First-principles data

Q: What does PBE give for RhCu (space group Cmmm, No. 65)?
A: The average volume per atom is 14 Å3/atom.

Task: estimate the r2SCAN result for a two-dimensional crystal of GeSb2SeTe3 (remark: without LO-TO splitting).
Answer: highest Γ-point phonon frequency 187 cm^-1

Q: What does PBE give for NiAs-type MnSe (space group P63/mmc) (-1% biaxial strain in the (0001) plane)?
A: The highest spin moment of any atom is 3.917 μB, the strain energy per atom is 1.687 meV/atom and the average in-plane stress (σ_xx + σ_yy)/2 (tensile > 0) is -1.105 GPa.

Task: estimate the PET-OMat-S (machine-learned potential) result for ordered Sc0.25In0.5Ga0.25N (space group Cmmm, No. 65) (+1.5% uniaxial strain along [001]).
Answer: strain energy per atom 1.490 meV/atom and uniaxial stress (+ tensile, − compressive) 2.625 GPa

Task: estimate the RPBE result for LaAs (space group P63/mmc, No. 194) (started as wurtzite).
Answer: formation energy -1.4 eV/atom
Experiment gives LaAs (NaCl structure, Fm-3m) a formation enthalpy of -73 kcal/mol.

Q: What does PBEsol give for NiVO3 (space group Cmcm) (remark: doubtful)?
A: The DOS near E_F (about ±0.2 eV) is 0.391 states/eV per atom, the spin polarization near the Fermi level is -99.99 % and the highest spin moment of any atom is 1.271 μB.

Q: What does PBE+D3(BJ) give for InGaSeTe (space group P-3m1) (+1% biaxial strain in the (0001) plane)?
A: The ε_zz (z normal to the (0001) plane) is -0.624 %.

Task: estimate the PBEsol result for rock-salt MgS (+2.25% biaxial strain in the (111) plane).
Answer: harmonic average of the effective mass of holes over crystal directions 0.473 m₀, strain energy per atom 8.854 meV/atom and average in-plane stress (σ_xx + σ_yy)/2 (tensile > 0) 3.526 GPa

Task: estimate the r2SCAN+rVV10 result for MnRh2Lu (space group Fm-3m, No. 225) (on the lattice of MnRh2Ti).
Answer: net spin moment 1.1 Bohr magnetons per atom

Task: estimate the MACE-MPA-0 (machine-learned potential) result for CsNbF6 (space group R-3) (remark: doubtful).
Answer: average volume per atom 21 Å3/atom
Measurements on it find a volume of 18.22 Å³/atom (diffraction).

Q: What does PET-MAD-S 1.6 (machine-learned potential) give for ScYO3 (space group P63/mmc, No. 194)?
A: The average volume per atom is 14 Å3/atom.

Q: What does PBEsol give for Cd4CoSe5 (space group R3m, No. 160) (at 2 GPa)?
A: The average volume per atom is 25 Å3/atom.

Task: estimate the MACE-MPA-0 (machine-learned potential) result for LiBe2SiGe (space group P4/nmm, No. 129) (-1.5% biaxial strain in the (001) plane).
Answer: average volume per atom 14 Å3/atom

Q: What does PBE give for SiC (space group P3m1, No. 156) (-0.75% biaxial strain in the (0001) plane)?
A: The strain energy per atom is 2.216 meV/atom and the average in-plane stress (σ_xx + σ_yy)/2 (tensile > 0) is -4.490 GPa.

Task: estimate the r2SCAN result for CuBiF4 (space group R-3m) (at 2.5 GPa).
Answer: change in cell volume -3.161 %

Q: What does HSE06@PBE give for ordered Cd0.5Zn0.5S (space group P3m1, No. 156) (-2.4% uniaxial strain along [0001])?
A: The theoretical bandgap energy is 2.5 eV.

Task: estimate the PET-OMat-S (machine-learned potential) result for ordered In0.5Ga0.5Sb (space group P3m1, No. 156) (at 1 GPa).
Answer: average volume per atom 33 Å3/atom

Q: What does r2SCAN give for a sheet of Ga2SSeTe?
A: The DOS near E_F (about ±0.2 eV) is 0.229 states/eV per atom.

Task: estimate the PBE result for Fe6GaAs (space group P-6m2, No. 187) (spins ferromagnetic).
Answer: net spin moment 1.7 Bohr magnetons per atom

Task: estimate the WC result for ordered Mg0.5Zn0.5Sc2O4 (space group F-43m, No. 216) (+2.4% uniaxial strain along [001]).
Answer: m_e* 0.56 m₀

Q: What does PBEsol give for TiCu (space group P-6m2) (-0.8% biaxial strain in the (0001) plane)?
A: The DOS near E_F (about ±0.2 eV) is 1.032 states/eV per atom, the ⟨v_F⟩ is 3.030 10⁵ m/s, the strain energy per atom is 1.476 meV/atom and the average in-plane stress (σ_xx + σ_yy)/2 (tensile > 0) is -1.812 GPa.

Q: What does PBEsol give for Sn2CSi5 (space group Cmm2, No. 35) (at 1 GPa)?
A: The average volume per atom is 20 Å3/atom.

Q: What does PBEsol give for Pb3Se2Te (space group P-3m1) (+1.5% biaxial strain in the (0001) plane, other dimensions held)?
A: The strain energy per atom is 4.451 meV/atom and the average in-plane stress (σ_xx + σ_yy)/2 (tensile > 0) is 1.591 GPa.

Task: estimate the PBE result for w-InN.
Answer: lowest ω_opt(Γ) (< 0 if imaginary) 83.49 cm^-1